Calculated properties

Task: estimate the MACE-MPA-0+D3(BJ) (machine-learned potential) result for K2ClBr (R-3m) (-1% isotropic strain within the (0001) plane).
Answer: E_strained − E_unstrained 0.510 meV/atom and average in-plane stress (tensile positive) -0.250 GPa

In the lab, unstrained BP (zincblende, F-43m) shows an electron mass of 0.67 m_e (300 K).
Q: What does GFN1-xTB (tight binding) give for wurtzite boron phosphide (+1% isotropic strain within the (0001) plane) (remark: doubtful)?
A: The me* is 0.58 m_e.

Q: What does PBE give for GaAl2P3 (P-3m1)?
A: The electronic density of states near the Fermi level (within about 0.4 eV) is 0.363 states/eV per atom.

Task: estimate the PBEsol result for GaAlSb2 (R3m) (remark: without LO-TO splitting).
Answer: top zone-centre optical mode 316 cm⁻¹

Q: What does PET-OMat-S (machine-learned potential) give for Ni3Hg2Ga (P4/mmm) (+1.5% [110] uniaxial strain, lateral dimensions fixed)?
A: The E_strained − E_unstrained is 1.790 meV/atom and the uniaxial tensile stress (negative in compression) is 2.580 GPa.

Task: estimate the PBEsol result for rhombohedral BiAlO3 (biaxially strained by -3% in the (0001) plane, cell otherwise fixed).
Answer: me* 0.36 m_e

In the lab, unstrained BaTiO3 (P4mm) shows a volume of 12.86 Å³/atom (diffraction).
Q: What does PBE+U give for tetragonal BaTiO3 (P4mm) (+2.4% biaxial strain in the (100) plane)?
A: The volume per atom is 13.9 Å3/atom.

Q: What does r2SCAN give for GeCSi6 (R3)?
A: The calculated energy band gap is 0.00 eV.

Q: What does PBEsol give for Li2ZrWO6 (R3) (-1.5% isotropic strain within the (0001) plane) (remark: doubtful)?
A: The mh* (harmonic average over directions) is 2.054 m_e.

In experiments on unstrained Al2S3 (P61), the band gap is 4.1 eV.
Q: What does HSE06@PBE give for α-Al2S3 (P61) (-1% biaxial strain in the (0001) plane)?
A: The calculated lowest direct bandgap is 4.300 eV.

Q: What does PBE give for W3NbS4Te4 (Pm) (remark: doubtful: it includes the strain energy of another functional's geometry)?
A: The formation enthalpy is -0.42 eV per atom.

Task: estimate the MACE-MPA-0 (machine-learned potential) result for ScZnAlC2 (P-4m2) (at 8 GPa).
Answer: min. optical phonon freq. at Γ (imag. as negative) 123.6 cm⁻¹